As measured, Li2WO4 (R-3) has an optical gap of 3.5 eV (indirect allowed Tauc fit, UV-Vis Kubelka-Munk Tauc plot). According to HSE06, dilithium tungstate (Fd-3m, #227) has a computed band gap of 6.39 eV.
According to HSE06, Ba2Ag2O3 (C2/m) has a computed band gap of 3.10 eV.
According to r2SCAN, Ir3Co (Pm-3m, #221) has a computed band gap of 0.00 eV.
Measurements on In3Y (Pm-3m) find a band gap of 0 eV (a metal, no gap). According to r2SCAN+rVV10, L12 In3Y has a computed band gap of 0.00 eV.